Calculated properties

PdTl₂ (space group No. 140), substitutional Pt impurity at the Pd site (PtPd), 1/8 substitution by BEEF-vdW -> density of states within about 0.4 eV of the Fermi level 0.431 states/eV per atom
TaMo₆ (space group No. 139) by r2SCAN+SOC (remark: doubtful: it includes the strain energy of another functional's geometry) -> energy of formation -0.08 eV/atom
RhSbSe₄ (space group No. 12), 2D sheet, 4L by PET-MAD-S 1.6+D3(BJ) (machine-learned potential) -> cleavage energy 0.40 J/m2
K3RbNa2Ir2Br12 (space group Cm) by DFT-PBEsol -> energy of mixing from Rb2NaIrBr6 and K2NaIrBr6 in the P-3m1 structure 0.043 meV/atom
MgScRuIrZn2 (space group P1) by DFT (r2SCAN) -> volume 15.3 Å³/atom
Ga₂AlAs₃ (space group No. 9) by DFT (r2SCAN) -> lattice constant a 12.00 Å, lattice constant b 6.921 Å, lattice constant c 7.709 Å
Cd2SeTe (space group Cm), neutral Cd interstitial, 32-atom cell, from the pure elements by r2SCAN+SOC (remark: doubtful: it includes the strain energy of another functional's geometry) -> defect formation energy 1.90 eV
ordered Hf₀.₆Zr₀.₄S₀.₂Se₁.₈ (space group No. 8), 2D sheet, 1 ML by optB88-vdW (remark: doubtful: it includes the strain energy of another functional's geometry) -> energy of formation -1.38 eV/atom
AlB₄P₃Sb₂ (space group No. 160) by r2SCAN+rVV10 -> onset of strong absorption (10 per μm) 2.860 eV, reflectance at 589 nm 31.10 %, refractive index at 589 nm 3.522, extinction coefficient at 589 nm 0.032, refractive index at 193 nm 1.869, extinction coefficient at 193 nm 3.062
In₄NP₃, (112̄0)-oriented film, around 10 Å in thickness by vdW-DF3-opt1 -> electron affinity 4.77 eV
B2 TiRu (space group No. 221), substitutional Sc impurity at the Ru site (ScRu), with 25% scandium by hybrid DFT (HSE06) -> density of states within about 0.4 eV of the Fermi level 0.725 states/eV per atom
CeIr₂B₂C (space group No. 139) by DFT (r2SCAN) -> volume 12.7 Å³/atom; vs lab value: volume = 12.79 Å³/atom (diffraction)